Experimentally, GaTe (C2/m) has a = 17.404, b = 4.077, c = 10.456 Å (on the paper's own axes) and a density of 5.44 g/cm³ (monoclinic).
Task: estimate the PBE+D3(BJ) result for monoclinic GaTe (C2/m).
Answer: a-axis lattice constant 17.09 Å, unit-cell parameter b 4.107 Å, cell parameter along the c axis 10.35 Å, mass per unit volume 5.551 g/cm³, mean nearest-neighbour distance 2.561 Å and angle β between the conventional lattice vectors a and c 102.8 deg

Q: What does DFT-PBEsol give for the Ga(Al) defect in calcium aluminum silicide (CaAl2Si2) (P-3m1, #164) (dopant: Ga, 8.33%)?
A: The a-axis lattice constant is 4.130 Å, the cell parameter along the c axis is 6.979 Å, the average distance from the impurity site to the 4 nearest atoms is 2.517 Å and the volume change per atom is -0.106 %.

Task: estimate the DFT-PBEsol result for ordered In0.4Ga0.4Al0.2P (Cm, #8).
Answer: a-axis lattice constant 13.16 Å, unit-cell parameter b 3.965 Å and cell parameter along the c axis 9.731 Å

Task: estimate the DFT-PBEsol result for CdMnTe2 (P3m1) (remark: not the ground state).
Answer: a-axis lattice constant 4.515 Å, cell parameter along the c axis 7.316 Å, mass per unit volume 5.431 g/cm³, mean nearest-neighbour distance 2.726 Å and shortest interatomic contact 2.689 Å

Task: estimate the DFT-r2SCAN result for the Sb(Pb) defect (site 1 of 6) in ordered PbSe0.5Te0.5 (Pm, #6) (sublattice concentration 1/12).
Answer: a-axis lattice constant 7.777 Å, unit-cell parameter b 4.518 Å, cell parameter along the c axis 10.97 Å, average distance from the impurity site to the 6 nearest atoms 3.053 Å and volume change per atom -0.338 %

Q: What does PBE+D3(BJ) give for the Ti(Mo) defect in ordered W0.5Mo0.5SSe (P3m1, #156) (sublattice concentration 1/4)?
A: The a-axis lattice constant is 3.235 Å, the cell parameter along the c axis is 12.29 Å, the average distance from the impurity site to the 6 nearest atoms is 2.459 Å and the volume change per atom is 0.230 %.

Q: What does DFT-r2SCAN give for tantalum tungsten molybdenum carbide (TaW2Mo2C5) (P3m1, #156)?
A: The a-axis lattice constant is 2.934 Å and the cell parameter along the c axis is 14.20 Å.

Q: What does DFT-PBEsol give for the C(N) defect (next to 3 Al and 1 In) in scandium indium aluminum nitride (Sc2InAl3N6) (P31m, #157) (sublattice concentration 1/18)?
A: The a-axis lattice constant is 5.729 Å, the cell parameter along the c axis is 5.317 Å, the average distance from the impurity site to the 4 nearest atoms is 2.085 Å and the volume change per atom is 0.853 %.

Measurements on NbN (P63/mmc) find a = 2.968, c = 5.548 Å (hexagonal).
Q: What does DFT-PBE give for delta′-niobium mononitride?
A: The a-axis lattice constant is 2.982 Å and the cell parameter along the c axis is 5.564 Å.

Task: estimate the DFT-PBEsol result for the Ga(Al) defect in aluminum nitride (+2.4% biaxial strain in the (0001) plane, 1/36 doping).
Answer: a-axis lattice constant 3.189 Å, cell parameter along the c axis 4.915 Å, average distance from the impurity site to the 4 nearest atoms 1.964 Å and volume change per atom 0.205 %

Q: What does DFT-PBEsol give for In2GaAs2Sb (P3m1, #156)?
A: The a-axis lattice constant is 4.306 Å, the cell parameter along the c axis is 10.62 Å, the mass per unit volume is 5.557 g/cm³, the mean nearest-neighbour distance is 2.613 Å and the shortest interatomic contact is 2.581 Å.

Q: What does DFT-PBE give for Hf3Si3N8 (R3, #146)?
A: The a-axis lattice constant is 9.267 Å and the cell parameter along the c axis is 6.713 Å.

Q: What does DFT-PBEsol give for Zr3CN2 (P-3m1, #164)?
A: The a-axis lattice constant is 3.251 Å, the cell parameter along the c axis is 7.945 Å, the mass per unit volume is 7.165 g/cm³, the mean nearest-neighbour distance is 2.283 Å and the shortest interatomic contact is 2.273 Å.

Q: What does DFT-PBE give for NbW2 (Cmmm)?
A: The a-axis lattice constant is 3.217 Å, the unit-cell parameter b is 4.535 Å, the cell parameter along the c axis is 13.73 Å, the mass per unit volume is 15.28 g/cm³, the mean nearest-neighbour distance is 2.761 Å and the shortest interatomic contact is 2.741 Å.

In the lab, CaV2O6 (C2/m) shows a = 10.049, b = 3.671, c = 7.033 Å (powder XRD, on the paper's own axes).
Q: What does DFT-PBEsol give for calcium metavanadate (C2/m, #12)?
A: The a-axis lattice constant is 10.33 Å, the unit-cell parameter b is 3.621 Å and the cell parameter along the c axis is 7.171 Å.

Q: What does DFT-PBE give for Ti substituting for Sc in ScZnSi (P-6m2) (25% Ti)?
A: The a-axis lattice constant is 4.149 Å, the cell parameter along the c axis is 3.223 Å, the average distance from the impurity site to the 12 nearest atoms is 2.871 Å and the volume change per atom is -3.093 %.